First-principles data

Task: estimate the AM05 result for TiOsP in P-62m (remark: doubtful: it includes the strain energy of another functional's geometry).
Answer: formation energy from the elements -0.9 eV atom⁻¹

Q: What does DFT-LDA give for ordered Mg0.6Zn0.4O in No. 166 (-1.5% equibiaxial strain in (0001))?
A: The orientationally averaged effective hole mass (harmonic average) is 1.144 m0.

Q: What does DFT (PBEsol) give for BaBeTe2 in R-3m (remark: without LO-TO splitting)?
A: The top zone-centre optical mode is 243 cm-1.

Q: What does PET-MAD-S 1.6 (machine-learned potential) give for cubic perovskite lead titanate (input space group Pmmm, No. 47)?
A: The ΔE relative to P4mm is 26.78 meV/atom.

Task: estimate the DFT-LDA result for tin diselenide (SnSe2) in No. 72 (+1.5% axial strain in the [100] direction).
Answer: elastic strain energy 0.262 meV/atom and applied uniaxial stress (σ > 0 for tension) 0.192 GPa

Task: estimate the DFT (PBEsol) result for ordered CsPbCl1.5Br1.5 in No. 25.
Answer: orientationally averaged effective hole mass (harmonic average) 0.171 m0

Q: What does PET-MAD-S 1.6 (machine-learned potential) give for Co3NiSi8 in No. 65 (+3% axial strain in the [100] direction)?
A: The cell volume per atom is 13 A^3/atom.

Q: What does r2SCAN meta-GGA give for Ca2TaTiO6 in Fm-3m?
A: The total DOS at the Fermi energy is 0.207 states/eV per atom.

Q: What does DFT-LDA give for cesium thallium trichloride (CsTlCl3) in No. 225 (+1% axial strain in the [110] direction) (remark: doubtful)?
A: The effective mass of electrons is 0.29 m0.

Task: estimate the HSEsol result for a 2D sheet of chromium tribromide (CrBr3).
Answer: net magnetic moment μ 0.8 μB/atom

Q: What does AM05 give for sulfur (S) in No. 221 (uniaxial [111] strain of +1.5%, laterally clamped) (remark: doubtful: the k-mesh, or the interpolation on it, may be too coarse)?
A: The elastic strain energy is 0.700 meV/atom and the applied uniaxial stress (σ > 0 for tension) is 1.216 GPa.

Task: estimate the r2SCAN meta-GGA result for ordered Ta0.5Nb0.5As0.25P0.75 in No. 25 (+1.2% axial strain in the [100] direction).
Answer: cell volume per atom 16 A^3/atom

Task: estimate the GFN1-xTB (tight binding) result for Si7Ge3Sn4 in No. 44 (+0.5% axial strain in the [010] direction).
Answer: cell volume per atom 25 A^3/atom

Q: What does DFT (PBE) give for Li2CoGeO4 in No. 10 (+1% axial strain in the [010] direction)?
A: The highest spin magnetic moment among all atomic sites is 2.545 Bohr magnetons, the elastic strain energy is 0.685 meV/atom and the applied uniaxial stress (σ > 0 for tension) is 2.583 GPa.

Task: estimate the MACE-MPA-0 (machine-learned potential) result for ordered GeS1.5Se0.5 in No. 156 (remark: doubtful: it includes the strain energy of another functional's geometry).
Answer: formation energy from the elements -0.1 eV atom⁻¹

Task: estimate the DFT (PBEsol) result for trimolybdenum phosphide (Mo3P) in No. 121 (uniaxial [100] strain of +1.6%, laterally clamped).
Answer: mean NN distance 2.464 Å, distance from molybdenum to the closest atom in its first coordination shell 2.434 Å and d_max from Mo to its first coordination shell 3.218 Å

Q: What does r2SCAN meta-GGA give for simple cubic antimony?
A: The cell volume per atom is 29 A^3/atom.
When it is measured, the volume is 31.55 Å³/atom (diffraction).

Q: What does HSE06 hybrid DFT give for Pb2HfTiO6 in Fm-3m (-2.25% biaxial strain in the (001) plane) (remark: doubtful: the step to a band edge, which was taken from another method's bands, may not hold here)?
A: The calculated VBM–CBM gap is 3.8 eV.

Q: What does r2SCAN meta-GGA give for InCu3O2 in No. 51?
A: The a-axis lattice constant is 7.080 Å, the lattice parameter b is 5.774 Å, the lattice parameter c is 4.551 Å, the mass per unit volume is 6.025 g/cm3, the mean NN distance is 1.936 Å and the distance from indium to the closest atom in its first coordination shell is 2.402 Å.

Q: What does DFT (PBEsol) give for TaNbCSi in R3m?
A: The DOS within ~0.2 eV of E_F is 0.669 states/eV per atom and the average electron speed at the Fermi level is 4.899 10⁵ m/s.

Q: What does DFT (PBE) give for Ca3PtNi6B2 in No. 166?
A: The highest spin magnetic moment among all atomic sites is 0.000 Bohr magnetons.

Q: What does DFT (PBE) give for Rb5AgSe3 in No. 189?
A: The cell volume per atom is 43 A^3/atom.

Task: estimate the rev-vdW-DF2 result for WGeSiO6 in P2 (at 9 GPa).
Answer: d_max from W to its first coordination shell 1.829 Å and volume change -20.02 %

Task: estimate the DFT (PBEsol) result for Ga3SbSe3Te3 in Cm.
Answer: ⟨d⟩ from the Ga site to its 6 NNs 2.922 Å

Q: What does r2SCAN meta-GGA give for Ga2AlInO6 in Cm?
A: The calculated VBM–CBM gap is 3.1 eV.

Task: estimate the DFT (PBEsol) result for gallium niobate (GaNbO4) in No. 65.
Answer: formation energy from the elements -2.4 eV atom⁻¹

Task: estimate the PBE+D3(BJ) result for AuSbAsCl in No. 156 (pressurized to 4 GPa).
Answer: a-axis lattice constant 3.613 Å, lattice parameter c 22.55 Å, mass per unit volume 8.384 g/cm3, mean NN distance 2.711 Å, distance from arsenic to the closest atom in its first coordination shell 2.588 Å and d_max from As to its first coordination shell 2.805 Å

Q: What does DFT-LDA give for ordered In0.6Ga0.4Sb in No. 160 (+0.75% equibiaxial strain in (0001)) (remark: doubtful)?
A: The DOS within ~0.2 eV of E_F is 0.032 states/eV per atom.

Task: estimate the DFT (PBE) result for ordered CdS0.5Se0.5 in No. 166.
Answer: lowest zone-centre optic mode frequency (negative when imaginary) -77.66 cm-1

Task: estimate the DFT-LDA result for ordered WS0.75Se0.75Te0.5 in No. 156 (remark: doubtful: it includes the strain energy of another functional's geometry).
Answer: formation energy from the elements -0.6 eV atom⁻¹

Q: What does GW (G0W0 from PBE) give for YLuO3 in No. 156 (+0.8% axial strain in the [0001] direction) (remark: doubtful: the result may have an error that comes from the set-up or the analysis)?
A: The calculated E_g (direct) is 4.423 eV.

Q: What does GFN1-xTB (tight binding) give for ordered Sn0.5Ge0.25Si0.25 in No. 12 (+3% equibiaxial strain in (100))?
A: The elastic strain energy is 18.01 meV/atom and the mean in-plane normal stress in the tension-positive convention is 3.495 GPa.